When NiTi2 (Fm-3m) is calculated with vdW-DF2, the volume is 17.4 Å³/atom. Experimentally, NiTi2 (Fd-3m) has a volume of 14.94 Å³/atom (diffraction).
We ran DFT-PBE on 2H-AgInO2 (P63/mmc) (-2% biaxial strain in the (0001) plane) and found that its volume is 14.9 Å³/atom. As measured, unstrained AgInO2 (R-3m) has a volume of 14.63 Å³/atom (diffraction).
We ran GFN1-xTB (tight binding) on ordered Ga₀.₅Al₀.₅As (F4̄3m, cubic) and found that its volume is 22.8 Å³/atom.
We ran vdW-DF-cx on willemite-II Si₃N₄ (I4̄3d, cubic) and found that its volume is 9.8 Å³/atom. Experiment gives Si3N4 (P63/m) a volume of 10.39 Å³/atom (150 K, diffraction).
We ran DFT (r2SCAN) on zinc-blende CdTe (uniaxial strain ε = -1% along [001]) and found that its volume is 35.2 Å³/atom. Measurements on unstrained CdTe (F-43m) find a volume of 34.01 Å³/atom (diffraction).
We ran rVV10 on TaVSn₂S₆TeSe (P3m1, trigonal) (biaxially strained by +1.6% in the (0001) plane) and found that its volume is 23.6 Å³/atom.
We ran DFT-PBE on CaCdCo₄O₈ (F4̄3m, cubic) (biaxially strained by -1% in the (001) plane) and found that its volume is 10.8 Å³/atom.
We ran SevenNet-0 (machine-learned potential) on CuAlF₄ (R3̄m, rhombohedral) and found that its volume is 10.8 Å³/atom.
When Si (Ia-3) is calculated with DFT-PBEsol, the volume is 18.0 Å³/atom. Measurements on it find a volume of 18.26 Å³/atom (diffraction).
When ordered Hf₀.₅Zr₀.₅O₂ (P4̄m2, tetragonal) (uniaxial strain ε = +0.8% along [110]) is calculated with DFT-PBEsol, the volume is 11.0 Å³/atom.
We ran MACE-MPA-0 (machine-learned potential) on Pt₂Ni₂SiGe₃ (Pm, monoclinic) (uniaxial strain ε = +1% along [001]) and found that its volume is 15.0 Å³/atom.
We ran PBE+D3(BJ) on NbW2MoS8 (Pmm2) (-1% biaxial strain in the (010) plane) and found that its volume is 17.3 Å³/atom.
When Zr₄CAs₄ (I4/mmm, tetragonal) (biaxially strained by +1.5% in the (001) plane) is calculated with DFT-PBEsol, the volume is 26.0 Å³/atom.
When Co₂NiIn (I4/mmm, tetragonal) is calculated with DFT-PBEsol, the volume is 12.5 Å³/atom.
When Hf2ZrV2O10 (R3m) is calculated with DFT-PBEsol, the volume is 9.9 Å³/atom.
When HfGe₂WO₈ (Cmm2, orthorhombic) is calculated with MACE-MPA-0 (machine-learned potential), the volume is 11.1 Å³/atom.
When MoNb₇N₈ (P2/m, monoclinic) is calculated with DFT-PBEsol, the volume is 10.4 Å³/atom.
We ran DFT (r2SCAN) on YLuO3 (P3m1) (-3% biaxial strain in the (0001) plane) and found that its volume is 12.8 Å³/atom.
We ran DFT-PBE on Cd3ZnSSe3 (Pm) and found that its volume is 27.2 Å³/atom.
When Cu₂InGaO₄ (P3̄m1, trigonal) (under 6 GPa) is calculated with MACE-MPA-0 (machine-learned potential), the volume is 12.4 Å³/atom.
When Eu₂Cd₂As₃ (C2/m, monoclinic) is calculated with PBE+U, the volume is 26.4 Å³/atom. As measured, it has a volume of 25.76 Å³/atom (300 K, diffraction).
When Ba₃SrNb₂O₉ (P6₃/mmc, hexagonal) is calculated with PET-OMat-S+D3(BJ) (machine-learned potential), the volume is 16.9 Å³/atom. In experiments on it, the volume is 16.33 Å³/atom (diffraction).
When 10H-ZnS is calculated with MACE-MPA-0 (machine-learned potential), the volume is 20.2 Å³/atom. Experiment gives it a volume of 19.76 Å³/atom (10-layer polytype, diffraction).
We ran PBE+D3(BJ) on ZrSnS₃Te (P3m1, trigonal) (biaxially strained by -1% in the (0001) plane) and found that its volume is 23.8 Å³/atom.